DFT results

Crystal, Symmetry, System, measured, Theory, Remark, Result
NbV2(10-10), P6_3/mmc, film 4.4 angstroms in thickness, -, r2SCAN, -, N(E) within ~0.2 eV of EF 1.636 states/eV per atom
WC-type VN, P-6m2, -, "VN (Fm-3m): bulk modulus 268 GPa (single crystal, film, Voigt-Reuss-Hill average of measured single-crystal elastic constants)", PET-MAD-S 1.6 (machine-learned potential), -, bulk elastic modulus 299 GPa
Pd8SbP2, C2/m, "silver dopant on a palladium site (site 3 of 3), 6.25% Ag doping", -, optPBE-vdW, -, N(E) within ~0.4 eV of EF 0.392 states/eV per atom
CoPdSi, P4/nmm, "germanium dopant on a silicon site, 1 out of 8", -, MS1, doubtful: it includes the strain energy of another functional's geometry, energy of substitution 0.44 eV
ordered Sb2Se0.5Te2.5, Imm2, "neutral tellurium-on-antimony antisite defect (site 4 of 4), 30 atoms/cell", -, HSE06, "doubtful: the cells may differ in a second way, such as a distortion that only some of them made, so their differences needn't come from the stated change", N(E) within ~0.4 eV of EF 0.435 states/eV per atom
Nb2IrSi2, P4/mbm, -, -, PBEsol, -, formation energy -0.73 eV per atom
Zr2NiGe2, C2/m, -, -, PET-OMat-S (machine-learned potential), -, Hill shear modulus 77.86 GPa; Hill-averaged Young's modulus 196.7 GPa; Hill-averaged Poisson ratio 0.263; isotropic aggregate VP 5.668 km/s; transverse elastic wave velocity in the polycrystal 3.214 km/s; elastic Debye temperature θD 413.6 K
α-cristobalite SiO2(001), -, film 5.3 angstroms in thickness, -, HSE06, -, average nearest-neighbor distance ⟨dNN⟩ 1.558 Å; film thickness (nucleus to nucleus) 4.229 Å; separation of the closest pair of atoms 1.510 Å
Li2PbO3(010), C2/c, film 13.9 angstroms in thickness, -, LDA, -, VBM depth below vacuum 5.61 eV
Ca12Sn3SiO4, Im-3m, -, -, MACE-MPA-0 (machine-learned potential), -, mean atomic volume 22.8 A^3/atom
CaAl4O7, C2/c, "Ge substituting for O (site 1 of 4), 1 in 28", -, HSE06, -, energy of substitution 9.32 eV
NbFeGe(010), Pnma, film 7.6 angstroms in thickness, -, r2SCAN, -, N(E) within ~0.2 eV of EF 0.578 states/eV per atom; spin polarisation in the vicinity of the Fermi level -2.83 %; maximum spin magnetic moment on a single atom 2.988 μB
Ba3W2O9, R-3c, "arsenic dopant on a tungsten site, 1 out of 4", -, HSE06, -, unit cell dimension a 10.12 Å; lattice constant c 14.18 Å; mean dopant–neighbour distance over the 3 closest atoms 1.741 Å; relative change in mean atomic volume -0.050 %
NaLiH2S2, C2, "arsenic dopant on a sulfur site, 1 out of 8", -, HSE06, doubtful: the result may have an error that comes from the set-up or the analysis, maximum spin magnetic moment on a single atom 0.100 μB
LaNiCu2, R3m, -, -, HSE06, -, N(E) within ~0.2 eV of EF 0.427 states/eV per atom; Fermi velocity averaged over the Fermi surface 4.523 10⁵ m/s
Ca2MgO3(001), Immm, film 9.8 angstroms in thickness, -, rMS-RPBEl, doubtful: it includes the strain energy of another functional's geometry, surface energy σ 1.31 J/m²
TaPt(110), P4/nmm, film 11.8 angstroms in thickness, "bulk TaPt (phase not stated): band gap 0 eV (a metal, no gap)", r²SCAN+D3(BJ), -, calculated Eg 0.00 eV
SrMnZrN3, -, "(110)-oriented film, roughly 9 angstroms thick, using the ordered phase's crystallographic axes, outermost strontium atoms replaced by barium", -, r2SCAN, -, calculated Eg 0.28 eV
Rb2ScAgF6, R-3, "Mn substituting for Sc, 1 in 4", -, r²SCANh, -, calculated energy separation between the highest filled and lowest empty states 1.916 eV; total spin magnetic moment of the cell 4 μB; maximum spin magnetic moment on a single atom 3.486 μB
In3Se2S, C2/m, -, -, RS-DDH, -, calculated largest spacing between adjacent energy levels near the Fermi level 1.693 eV; calculated energy separation between the highest filled and lowest empty states 1.693 eV
L12 TaCo3, -, -, -, TM, -, N(E) within ~0.4 eV of EF 0.876 states/eV per atom
InSiTe3, -, two-dimensional crystal, -, LDA, -, VBM depth below vacuum 5.45 eV
In2Sn5(100), Immm, film 8.5 angstroms in thickness, -, PBEsol, -, surface energy σ 0.45 J/m²
Ti5Al2C3 MAX phase, -, "nitrogen dopant on a carbon site (site 2 of 2), 16.7% N doping", -, r2SCAN, -, N(E) within ~0.4 eV of EF 0.344 states/eV per atom